DFT results

DFT (PBEsol) run on SnTlScBr6 (P312), ε_[1-100] = +1.5%, uniaxial finished: calculated smallest direct gap = 2.535 eV
hybrid DFT (HSE06) run on Ge2As2Te5 (P-3m1), (10-10) plane strained biaxially by -1.6% finished: calculated smallest direct gap = 0.499 eV
HISS run on TiSi3C4 (P3m1) finished: calculated smallest direct gap = 2.507 eV
HISS+SOC run on LaYCN2O2 (P3m1), at 20 GPa finished: calculated smallest direct gap = 5.876 eV
hybrid DFT (HSE06) run on Ta2O5 (Pmmn), -1.5% uniaxial strain along [010] finished: calculated smallest direct gap = 4.586 eV; vs expt.: unstrained Ta2O5 (Amm2): band gap 4.0 eV (powder, diffuse reflectance)
r2SCAN+rVV10 run on GaIn3LuN5 (R3m) finished: calculated smallest direct gap = 0.603 eV
revPBE0 run on Ge2SeS2 (Cc) finished: calculated smallest direct gap = 3.361 eV
HSEsol run on TiSiC2 (Pmn2_1) finished: calculated smallest direct gap = 1.922 eV